Calculated properties

Mn3WO6 [R3] was studied in r2SCAN, where its maximum local moment m$_{max}$ equals 4.09 Bohr magnetons, its saturation magnetisation μ_0M_s equals 0.00 T and its energy of the lowest non-ferromagnetic order relative to the ferromagnetic state equals -64 meV per magnetic atom. When Mn3WO6 (R3) is measured, the ordered moment is 4.2 μB (Ni3TeO6-type, for Mn, 5 K, neutron powder diffraction). Within r²SCAN+U, Li2FeO3 [C2/m] is found to have a maximum local moment m$_{max}$ of 3.35 Bohr magnetons, a saturation magnetisation μ_0M_s of 0.00 T, an absolute spin polarisation at the Fermi level of 0.0 % and an energy of the lowest non-ferromagnetic order relative to the ferromagnetic state of -14 meV per magnetic atom. BiCr2AsO6 [R3] was studied in r²SCAN+U, where its maximum local moment m$_{max}$ equals 2.36 Bohr magnetons, its saturation magnetisation μ_0M_s equals 0.00 T and its energy of the lowest non-ferromagnetic order relative to the ferromagnetic state equals -48.3 meV per magnetic atom. Within HSE06+D3, beta-TiCl$_3$ is found to have a maximum local moment m$_{max}$ of 0.69 Bohr magnetons and a saturation magnetisation μ_0M_s of 0.00 T. Cu$_2$UGe$_2$ [I4/mmm] was studied in PBE, where its maximum local moment m$_{max}$ equals 2.26 Bohr magnetons, its saturation magnetisation μ_0M_s equals 0.36 T, its absolute spin polarisation at the Fermi level equals 82 % and its energy of the lowest non-ferromagnetic order relative to the ferromagnetic state equals 2 meV per magnetic atom. Measurements on it find an ordered moment of 1.6 μB (ThCr2Si2 type, for U) and a saturation moment per atom of 0.348 μB (single crystal, 2 K, SQUID magnetometry). Within r2SCAN, orthorhombic CuSrO$_2$ is found to have a maximum local moment m$_{max}$ of 0.50 Bohr magnetons and an energy of the lowest non-ferromagnetic order relative to the ferromagnetic state of -87 meV per magnetic atom. MnGeB$_2$O$_6$ [R$\bar{3}$] was studied in r²SCAN+U, where its maximum local moment m$_{max}$ equals 4.34 Bohr magnetons, its saturation magnetisation μ_0M_s equals 0.00 T and its energy of the lowest non-ferromagnetic order relative to the ferromagnetic state equals -1 meV per magnetic atom. Within r²SCAN+D3, GdSI [Pmmn] is found to have a maximum local moment m$_{max}$ of 6.96 Bohr magnetons, a saturation magnetisation μ_0M_s of 0.00 T and an energy of the lowest non-ferromagnetic order relative to the ferromagnetic state of -3 meV per magnetic atom. PdFeO$_2$ [R$\bar{3}$m] was studied in r²SCAN+U, where its maximum local moment m$_{max}$ equals 3.94 Bohr magnetons, its saturation magnetisation μ_0M_s equals 0.00 T, its absolute spin polarisation at the Fermi level equals 0.0 % and its energy of the lowest non-ferromagnetic order relative to the ferromagnetic state equals -39 meV per magnetic atom. Within r2SCAN, Cs2CoVO5 [P21] is found to have a maximum local moment m$_{max}$ of 2.59 Bohr magnetons, a saturation magnetisation μ_0M_s of 0.00 T and an energy of the lowest non-ferromagnetic order relative to the ferromagnetic state of -176 meV per magnetic atom. Within r²SCAN+rVV10, MnSr$_3$Te$_4$ [R$\bar{3}$m] is found to have a maximum local moment m$_{max}$ of 4.58 Bohr magnetons, a saturation magnetisation μ_0M_s of 0.00 T and an energy of the lowest non-ferromagnetic order relative to the ferromagnetic state of -3 meV per magnetic atom. MnS$_3$ [C2/m] was studied in PBE, where its maximum local moment m$_{max}$ equals 1.92 Bohr magnetons, its saturation magnetisation μ_0M_s equals 0.33 T, its absolute spin polarisation at the Fermi level equals 79 % and its energy of the lowest non-ferromagnetic order relative to the ferromagnetic state equals 7 meV per magnetic atom. Ag$_5$Cs$_{13}$F$_{19}$ [P$\bar{1}$] was studied in r2SCAN (remark: the magnetic order is undecided), where its maximum local moment m$_{max}$ equals 0.48 Bohr magnetons, its saturation magnetisation μ_0M_s equals 0.01 T and its energy of the lowest non-ferromagnetic order relative to the ferromagnetic state equals 0.0 meV per magnetic atom. Within r2SCAN, FeTh$_3$Sb$_5$ [P6$_3$/mcm] is found to have a maximum local moment m$_{max}$ of 3.09 Bohr magnetons, a saturation magnetisation μ_0M_s of 0.00 T, an absolute spin polarisation at the Fermi level of 0.0 % and an energy of the lowest non-ferromagnetic order relative to the ferromagnetic state of -84.7 meV per magnetic atom. Co$_3$CrTa$_2$Sb$_3$ [Imm2] was studied in PBE, where its maximum local moment m$_{max}$ equals 3.31 Bohr magnetons, its saturation magnetisation μ_0M_s equals 0.30 T, its absolute spin polarisation at the Fermi level equals 100 % and its energy of the lowest non-ferromagnetic order relative to the ferromagnetic state equals 11 meV per magnetic atom. Mn2VO4 [Cm] was studied in r2SCAN, where its maximum local moment m$_{max}$ equals 3.99 Bohr magnetons, its saturation magnetisation μ_0M_s equals 0.00 T and its absolute spin polarisation at the Fermi level equals 0.0 %.